[r²SCAN] Au4Cd9 (space group No. 217), no spin: formation energy = -0.11 eV/atom
[r²SCAN] alpha-MgAgSb: formation energy = -0.26 eV/atom
[r2SCAN+rVV10] LiAgO2 (space group No. 62): formation energy = -0.86 eV/atom
[HSE06+D3] Sc3AsSe2I2 (space group No. 71): formation energy = -1.69 eV/atom
[r²SCAN] Ti28Al16N17 (space group No. 156): formation energy = -1.32 eV/atom
[r²SCAN] BiSbO3 (space group No. 76): formation energy = -1.34 eV/atom
[r²SCAN] Cs2AlH5 (space group No. 107): formation energy = -0.31 eV/atom
[r²SCAN] Cd2ScTaO6 (space group No. 14): formation energy = -2.60 eV/atom
[r2SCAN+rVV10] RbGeI3 (space group No. 9): formation energy = -0.88 eV/atom
[r²SCAN] Cs2BeTiO4 (space group No. 44): formation energy = -2.59 eV/atom
[r2SCAN+rVV10] Zn2(AsO4)(OH) (space group No. 58): formation energy = -1.52 eV/atom [experiment: formation enthalpy = -1402 kJ/mol (powder, 298.15 K, acid-solution calorimetry in 5 N HCl)]
[r²SCAN] LaIrH2 (space group No. 63): formation energy = -0.70 eV/atom
[r2SCAN+rVV10] YAg (space group No. 63): formation energy = -0.29 eV/atom [experiment: YAg (Pm-3m): formation enthalpy = -53.6 kJ/mol, or -0.278 eV/atom]
[PBE+D3] SbSeI (space group No. 62): formation energy = -0.33 eV/atom [experiment: formation enthalpy = -77.31 kJ/mol (powder, 298 K, electromotive force)]
[r²SCAN] La2CH2 (space group No. 164): formation energy = -0.46 eV/atom
[r²SCAN] CsCl-type RuAl: formation energy = -0.71 eV/atom [experiment: formation enthalpy = -120 kJ/mol]
[r²SCAN] Bi2InTe4I (space group No. 12): formation energy = -0.33 eV/atom
[r²SCAN] La2NiPt (space group No. 38): formation energy = -0.76 eV/atom
[r2SCAN+rVV10] Cs2TiS3 (space group No. 63): formation energy = -1.66 eV/atom
[r2SCAN+rVV10] VO2(ClO2) (space group No. 36): formation energy = -1.27 eV/atom
[r²SCAN] Ta2MoSn (space group No. 131): formation energy = -0.09 eV/atom
[r²SCAN] Ca2Ga2Te (space group R-3m): formation energy = -1.07 eV/atom
[r²SCAN] ScFeB4 (space group No. 65): formation energy = -0.63 eV/atom
[r²SCAN] Ba2GaSn (space group Amm2): formation energy = -0.67 eV/atom